{"formula": "Sm2SiO4Se", "sg": "No. 57", "xc": "r²SCAN", "Se 4p PDOS per atom integrated over occupied states": 4.8, "occupied Se 4p band centre relative to the VBM [eV]": -1.58}
{"formula": "defect chalcopyrite HgGa2S4", "sg": "I-4", "xc": "r²SCAN", "energy spacing of the two uppermost valence bands [eV]": 0.00}
{"formula": "Zn3Sc5", "sg": "No. 123", "xc": "r²SCAN", "Sc 3d PDOS per atom integrated over occupied states": 2.0, "occupied Sc 3d band center relative to the Fermi level [eV]": -1.19, "Zn 3d PDOS per atom integrated over occupied states": 9.9, "occupied Zn 3d band center relative to the Fermi level [eV]": -7.18}
{"formula": "ZrGa3", "sg": "I4/mmm", "xc": "r²SCAN", "mean atomic volume [Å³ per atom]": 17.2, "lab value": "volume = 17.21 Å³/atom (diffraction)"}
{"formula": "IBrCl2", "sg": "No. 2", "xc": "r²SCAN+rVV10", "mean atomic volume [Å³ per atom]": 31.1}
{"formula": "CaBaP4O12", "sg": "No. 14", "xc": "r²SCAN", "Vzz(Ba) [×10²¹ V/m²]": 9.28, "Ba-site field-gradient asymmetry parameter": 0.70, "unsigned quadrupole coupling constant (QCC) of Ba [MHz]": 53.0, "maximum barium nuclear quadrupole resonance (NQR) frequency [MHz]": 28.5, "Vzz(Ca) [×10²¹ V/m²]": -2.30, "Ca-site field-gradient asymmetry parameter": 0.79}
{"formula": "Sn8AgPd2", "sg": "No. 12", "xc": "r²SCAN", "ħω_p [eV]": 4.71, "RMS Fermi velocity [×10⁵ m/s]": 7.15, "ρλ [×10⁻¹⁶ Ω m²]": 17.2, "plasma frequency along the direction where it is lowest [eV]": 4.31, "maximum Drude plasma frequency [eV]": 5.25, "ρλ along the most favorable axis [×10⁻¹⁶ Ω m²]": 14.9}
{"formula": "BaP6N12H4", "sg": "No. 42", "xc": "HSE", "theoretical Eg [eV]": 5.77}
{"formula": "Mn3Rb2Se4", "sg": "No. 72", "xc": "r²SCAN+rVV10", "net magnetization [μB per atom]": 0.00}
{"formula": "BiPt2Y2", "sg": "No. 127", "xc": "r²SCAN", "Pt–Pt nearest-neighbor distance [Å]": 2.82, "nearest-neighbour bond length d(Y–Pt) [Å]": 2.94, "nearest-neighbour bond length d(Pt–Bi) [Å]": 3.15}
{"formula": "K6RuF12", "sg": "R-3", "xc": "HSE", "theoretical Eg [eV]": 0.00}
{"formula": "Na6CaCl8", "sg": "Fm-3m", "xc": "r²SCAN", "mean atomic volume [Å³ per atom]": 23.9}
{"formula": "Mg2RaH6", "sg": "No. 123", "xc": "r²SCAN", "effective mass of electrons [m_0]": 0.40}
{"formula": "Bi4Y2LaCa", "sg": "No. 10", "xc": "r²SCAN+rVV10", "E_f [eV/atom]": -1.09}
{"formula": "BePtPa", "sg": "No. 194", "xc": "r²SCAN", "net magnetization [μB per atom]": 0.07}
{"formula": "GaTiCo2", "sg": "No. 225", "xc": "r²SCAN", "Co 3d PDOS per atom integrated over occupied states": 7.9, "occupied Co 3d band center relative to the Fermi level [eV]": -2.38, "Ti 3d PDOS per atom integrated over occupied states": 3.0, "occupied Ti 3d band center relative to the Fermi level [eV]": -2.54, "Ga 4s PDOS per atom integrated over occupied states": 1.2, "occupied Ga 4s band center relative to the Fermi level [eV]": -7.87}
{"formula": "Au2YSb", "sg": "No. 160", "xc": "r²SCAN", "average partial charge on yttrium by Bader partitioning [e]": 1.83, "average partial charge on gold by Bader partitioning [e]": -0.80, "average partial charge on antimony by Bader partitioning [e]": -0.23}
{"formula": "Al3CuGd", "sg": "No. 107", "xc": "r²SCAN", "unsigned quadrupole coupling constant (QCC) of Cu [MHz]": 3.99, "maximum copper nuclear quadrupole resonance (NQR) frequency [MHz]": 2.00}
{"formula": "RbMnBr3", "sg": "P63/mmc", "xc": "r²SCAN+U+rVV10", "effective mass of electrons [m_0]": 3.40}
{"formula": "Pd5Rh2La4", "sg": "No. 10", "xc": "r²SCAN", "E_f [eV/atom]": -0.80}
{"formula": "Cs6OS2", "sg": "No. 14", "xc": "r²SCAN+rVV10", "E_f [eV/atom]": -1.25}
{"formula": "half-Heusler BiPdHo", "xc": "r²SCAN", "Ho 5d PDOS per atom integrated over occupied states": 2.0, "occupied Ho 5d band center relative to the Fermi level [eV]": -2.99, "Pd 4d PDOS per atom integrated over occupied states": 9.3, "occupied Pd 4d band center relative to the Fermi level [eV]": -3.95, "Bi 6s PDOS per atom integrated over occupied states": 1.6, "occupied Bi 6s band center relative to the Fermi level [eV]": -11.76}
{"formula": "Y4Rh2Cu", "sg": "R-3m", "xc": "r²SCAN", "nearest-neighbour bond length d(Y–Rh) [Å]": 2.94, "nearest-neighbour bond length d(Y–Cu) [Å]": 2.97}
{"formula": "Sc2Co2Ca5O12", "sg": "No. 5", "xc": "HSE", "theoretical smallest direct gap [eV]": 3.14}